Calculated properties

According to LDA, Ba2GaAl [R3m] (+4.5% biaxial strain in the (0001) plane) has an atomic volume of 39.6 Å3/atom. At the HISS level, SnCd3S2Se2 [R3m] shows an atomic volume of 22.4 Å3/atom. According to r2SCAN, AuAlS2 [P2/c] has an atomic volume of 18.8 Å3/atom. According to r2SCAN+SOC, PdPtAuCu2 [Cm] has an atomic volume of 14.2 Å3/atom. According to B3LYP, RbCl2F [P4/mmm] (under uniaxial strain of +1% in the [100] direction) has an atomic volume of 29.1 Å3/atom. According to PET-OMat-S (machine-learned potential), MgMnC2O6 [R-3] (-1% (10-10) biaxial strain) has an atomic volume of 10.1 Å3/atom. At the PET-OMat-S (machine-learned potential) level, In2Al4N5P [P3m1] shows an atomic volume of 13.8 Å3/atom. At the PBEsol level, ordered Ba2Zn0.5Cd0.5 [Cmmm] (-4.5% (001) biaxial strain) shows an atomic volume of 39.3 Å3/atom. At the MEAM (force field) level, B2 PdCu [Pm-3m] shows an atomic volume of 12.7 Å3/atom. When it is measured, the volume is 13.34 Å³/atom (diffraction). At the PBEsol level, Bi2O2Se [I4/mmm] shows an atomic volume of 18.2 Å3/atom. As measured, it has a volume of 18.49 Å³/atom (diffraction). According to HSE06, LiGaSn [Fmmm] has an atomic volume of 21.8 Å3/atom. According to r2SCAN+D3(BJ), Ta2O5 [Cmmm] has an atomic volume of 13.7 Å3/atom. Measurements on Ta2O5 (Pmmm) find a volume of 12.73 Å³/atom (diffraction). According to r2SCAN, ordered Mg0.5Zn0.5Sc [Cmmm] has an atomic volume of 21.0 Å3/atom. At the AM05 level, Al3NAs2 [I-4m2] (under uniaxial strain of -0.75% in the [110] direction) shows an atomic volume of 17.7 Å3/atom. At the r2SCAN level, ordered Mg0.75Zn0.25O [P-6m2] (+0.75% (0001) biaxial strain) shows an atomic volume of 11.1 Å3/atom. According to r2SCAN, Mg2As2S4BrCl [Cm] has an atomic volume of 22.3 Å3/atom.